CaPtPdGe2 (I-4m2)
functional: hybrid DFT (HSE06)
formation energy per atom: -0.82 eV/atom

InFe4Ti (F-43m)
functional: MACE-MPA-0 (machine-learned potential)
Hill-averaged shear modulus GH: 71.87 GPa
Hill Young's modulus EH: 185.1 GPa
C11: 227.9 GPa
C12: 103.7 GPa
C44: 79.23 GPa
Poisson's ratio (Voigt–Reuss–Hill average): 0.287

In4Ag3Ni5 (P3m1), +1.5% uniaxial strain along [11-20]
functional: DFT (r2SCAN)
mean ε_trans: -0.663 %

wurtzite AlN (P63mc), +4.5% shear strain between [1-100] and [11-20]
functional: PBEsol+D3(BJ)
me*: 0.30 m_e

WMoRuCu (Pmm2), at 10 GPa
functional: DFT (r2SCAN)
density of electronic states g(E) within roughly 0.2 eV on either side of the Fermi level: 0.683 states/eV per atom
mean Fermi speed: 4.302 10⁵ m/s

MnCdNa2Cl6 (R3)
functional: DFT (r2SCAN)
remark: doubtful
mh* (harmonic average over directions): 1.434 m_e

Al2W3Mo2Ta (C2)
functional: PET-OMat-S (machine-learned potential)
formation energy per atom: -0.11 eV/atom

CeCu2Si2 (I4/mmm)
functional: MS2
density of electronic states g(E) within roughly 0.2 eV on either side of the Fermi level: 1.053 states/eV per atom

Al2NiSc (Cmcm), +1.2% uniaxial strain along [100]
functional: N12
density of electronic states g(E) within roughly 0.2 eV on either side of the Fermi level: 0.478 states/eV per atom

Pb2Pd6Sc (P-62m)
functional: PET-MAD-S 1.6 (machine-learned potential)
formation energy per atom: -0.44 eV/atom

trinickel aluminide (Ni3Al) (Cmmm)
functional: HSE03
computed band gap Eg: 0.00 eV
lab value: Ni3Al (Cu3Au type, Pm-3m): band gap = 0 eV (a metal, no gap)

AlCo2Ta (Fm-3m), -0.5% biaxial strain in the (001) plane
functional: PBEsol+SOC
remark: doubtful: the smearing may have much effect on the result
total magnetic moment per atom: 0.48 μB per atom
lab value: unstrained AlCo2Ta (Fm-3m): saturation moment per atom = 0.375 μB

C18H10O4 (P-1)
functional: DFT (PBEsol)
remark: doubtful
mh* (harmonic average over directions): 0.947 m_e

CoNbTaTi (F-43m), on the lattice of TiTaMoCo
functional: hybrid DFT (HSE06)
total magnetic moment per atom: 0.08 μB per atom

Fe9Al2Pt (P-3m1)
functional: DFT (PBEsol)
density of electronic states g(E) within roughly 0.4 eV on either side of the Fermi level: 1.027 states/eV per atom
spin polarisation of the electronic states near the Fermi level: -10.30 %
Hill-averaged shear modulus GH: 55.76 GPa
Hill Young's modulus EH: 149.9 GPa
C11: 305.2 GPa
C12: 108.8 GPa

Bi3Ba6Se2 (I4/mmm)
functional: DFT (LDA)
formation energy per atom: -1.24 eV/atom